Crystal  Space group  System  Method  Remark  Electron affinity [eV]  experimental value
PtSn2Hf2Se10  Cm, monoclinic  sheet, 1 layer thick  rev-vdW-DF2  -  5.04  -
Si2GeSn  Fmm2  (010) surface, 19.4 Å film, hydrogen-capped  EV93  -  3.43  -
Ga2AlP3  Cc  (010) surface, 5.8 Å film  HSEsol  -  4.84  -
Pb2UTeO8 (001) surface  P21/c, monoclinic  11.9 Å thin film  LDA+U  -  3.58  -
ZnGePAs (010) surface  Cc, monoclinic  7.8 Å thin film  WC  -  4.57  -
Al2In3PSb4 (010) surface  Cm, monoclinic  4.4 Å thin film  DFT (r2SCAN)  -  3.62  -
RhKCs2Cl6 (110) surface  Fm-3m, cubic  11.2 Å thin film  DFT (r2SCAN)  -  4.17  -
BaCaZnAs2  Cmc21  (010) surface, 8.5 Å film  DFT-PBEsol  -  1.88  -
inverse perovskite Ba3GeO (001) surface  Pnma, orthorhombic  14.9 Å thin film  hybrid DFT (HSE06)  -  1.35  -
Mg3SSe2 (100) surface  Immm, orthorhombic  9.5 Å thin film  HISS  -  3.37  -
tetragonal scheelite VBiO4 (101) surface  -  14.0 Å thin film  r²SCAN+D3(BJ)-ATM  -  3.60  -
BiSbS3  C2/m  sheet, 1 layer  r²SCAN+D3(BJ)  -  4.73  -
NiYO3 (001) surface  Pnma, orthorhombic  7.7 Å thin film  r²SCAN+rVV10  -  5.79  -
Zn3SSeTe  Imm2  (100) surface, 10.1 Å film  DFT (r2SCAN)  -  3.55  -
LiCl  P63/mmc  (10-10) surface, 12.3 Å film  hybrid DFT (HSE06)  -  1.52  -
Ti3ZrSe8  -  Zr_Ti^× in a sheet, simulation box of 36 atoms  hybrid DFT (HSE06)  -  5.22  -
NaTlO2  I41/amd  (101) surface, 12.8 Å film  hybrid DFT (HSE06)  -  3.29  -
SnTe2 (110) surface  Pa-3, cubic  5.3 Å thin film  DFT (r2SCAN)  -  3.87  -
ZnAs2 (100) surface  P43212, tetragonal  8.0 Å thin film  MS0  -  4.26  -
Zn3Mg2Se4Te (11-20) surface  R3m, rhombohedral  8.2 Å thin film  DFT (r2SCAN)  -  3.43  -
Cu2O (110) surface  Cmcm, orthorhombic  13.1 Å thin film  DFT (LDA)  -  5.27  Cu2O (cuprite, Pn-3m): electron affinity = 3.2 eV
Ge2PtSe2Te2  C2/m, monoclinic  sheet, 2L  DFT (LDA)  -  5.14  -
In3BiS6 (010) surface  P21/m, monoclinic  7.7 Å thin film  DFT (LDA)  -  5.02  -
C3NH5Br  -  I substituting for Br in a sheet, 1 in 4  DFT-PBEsol  doubtful  3.03  -
Al5P4Sb (010) surface  Cm, monoclinic  5.9 Å thin film  DFT-PBEsol  -  5.21  -
HgZn2Te3  Cc  (010) surface, 6.6 Å film  PBEsol+D3(BJ)  -  3.57  -
HfY2MgO6 (010) surface  P21/c, monoclinic  11.3 Å thin film  r²SCAN+D3(BJ)  -  2.27  -
ZnSe (101) surface  P42/mnm, tetragonal  10.4 Å thin film  r²SCAN+D3(BJ)  -  3.58  ZnSe (F-43m): electron affinity = 4.09 eV (approximate value)
Ag3PSe4 (100) surface  Pmn21, orthorhombic  15.7 Å thin film  rVV10  -  4.61  -
SbAlTe3  P21/m  (010) surface, 6.1 Å film  hybrid DFT (HSE06)  -  4.28  -
InBi3Sb2Te9  -  sheet  HISS  doubtful  4.46  -
HgS  Pmmn  (001) surface, 12.4 Å film  hybrid DFT (HSE06)  -  5.44  -